DFT results

* TaPt2 (#71), at 6 GPa: EAM (force field) (remark: doubtful: it relaxed to a cell whose proportions differ from the given one's by over 8%; without LO-TO splitting) highest Γ-point phonon frequency 151 1/cm
* Na3HF2 (Immm), +0.8% uniaxial strain along [001]: evGW0@r2SCAN calculated lowest direct band-gap energy E_dir 9.648 eV
* YCo2NiB (P4/mmm): PET-OMat-S (machine-learned potential) GH 65.20 GPa, Young's modulus (Voigt–Reuss–Hill average) 171.8 GPa, C11 300.7 GPa, C12 97.20 GPa, C13 79.68 GPa, C33 300.5 GPa
* Sc2S3 (#148), at 1 GPa: r2SCAN+D3(BJ) static εr 17.9
* ZrSn3S7Se (#156): DFT-LDA ΔHf -0.79 eV atom⁻¹
* IrAsTe (Pmn21), +2% biaxial strain in the (100) plane: DFT (PBEsol) strain-induced change in total energy 12.67 meV per atom, average in-plane stress (tensile positive) 4.917 GPa
* CdZn3Se3Te (#156): BEEF-vdW atomic volume 27.1 A^3/atom
* ScRh2NiB (#123): MS0 calculated energy gap 0.00 eV
* scheelite-type ZrGeO4, +4.5% biaxial strain in the (001) plane: DFT (PBEsol) (remark: without LO-TO splitting) highest Γ-point phonon frequency 700 1/cm; vs lab value: unstrained ZrGeO4 (I41/a): highest zone-centre phonon 802 cm⁻¹ (powder, Raman spectroscopy)
* CuCNSe (P63mc), on the lattice of CuCNS: WC calculated energy gap 1.82 eV
* BaMgAg2Al (#44): DFT (PBEsol) bulk elastic modulus 40 GPa
* Y3AgZn2 (P4/mmm): HSE06 hybrid DFT lowest Γ-point phonon frequency excluding acoustic modes (imaginary reported as negative) 75.10 1/cm
* SrMgAgBi (F-43m): DFT (PBEsol) calculated energy gap 0.00 eV
* SrScSb (#129): DFT (PBEsol) bulk elastic modulus 43 GPa
* Be2Zn2TeSe3 (#6), -1% biaxial strain in the (100) plane: r2SCAN meta-GGA (remark: without LO-TO splitting) highest Γ-point phonon frequency 504 1/cm
* AgCoB (P4/nmm): r2SCAN meta-GGA c-axis resistivity–mean free path product 15.86 10⁻¹⁶ Ω m²
* K2TeBr4I2 (I4/m), on the lattice of Rb2TeBr4I2: DFT (PBEsol) lowest Γ-point phonon frequency excluding acoustic modes (imaginary reported as negative) 15.58 1/cm, mean electronic dielectric constant ε∞ 4.421, n_avg (long-wavelength limit, mean over directions) 2.103, birefringence n∥ − n⊥ relative to the optic axis 0.190
* PbSe2 (#140), at 1 GPa: MACE-MPA-0 (machine-learned potential) lowest Γ-point phonon frequency excluding acoustic modes (imaginary reported as negative) -33.24 1/cm
* InGa2P3 (#119), at 2 GPa: GAM atomic volume 22.0 A^3/atom
* GaO (#44): DFT (PBEsol) lowest Γ-point phonon frequency excluding acoustic modes (imaginary reported as negative) 138.6 1/cm
* AuCoP (#129): r2SCAN meta-GGA ΔHf -0.05 eV atom⁻¹
* HfSeH2 (#160): DFT (PBEsol) GH 77.01 GPa, Young's modulus (Voigt–Reuss–Hill average) 188.8 GPa, C11 243.3 GPa, C12 67.38 GPa, C13 38.69 GPa
* K2AlF5 (#123): DFT-LDA atomic volume 14.9 A^3/atom; vs lab value: volume 16.45 Å³/atom (diffraction)
* BiNO2F6 (#65), at 1.5 GPa: rSCAN calculated energy gap 3.87 eV
* MgZn3O4 (#65): r2SCAN meta-GGA κl,avg (300 K) 9.903 W/m·K, orientation-averaged phonon thermal conductivity at room temperature for isotopically pure material 10.02 W/m·K
* NaAuI2 (P63/mmc): PET-OMAD-S (machine-learned potential) atomic volume 41.9 A^3/atom
* CaMg5P4 (#164), +2.4% biaxial strain in the (0001) plane: r2SCAN+D3(BJ)-ATM calculated energy gap 1.48 eV
* Cu7AgO4 (#12): r2SCAN meta-GGA (remark: doubtful: the cell and its end members may not have kept one structure) mixing energy relative to Cu2O and Ag2O in the Cmcm structure 5.385 meV per atom
* Te4AsP3Se2 (Cm): RPA@r2SCAN (remark: doubtful: the cell and its end members may not have kept one structure) mixing energy relative to Te2As2Se and Te2P2Se in the R-3m structure -10.70 meV per atom
* BaAg2Si2 (I4/mmm): SevenNet-l3i5 (machine-learned potential) (remark: without LO-TO splitting) highest Γ-point phonon frequency 357 1/cm
* Zr3Pd (#223): r2SCAN meta-GGA ΔHf -0.31 eV atom⁻¹
* BeCdGe2As4 (#82), -1% uniaxial strain along [001]: HSE06 hybrid DFT average strain perpendicular to the loading direction 0.317 %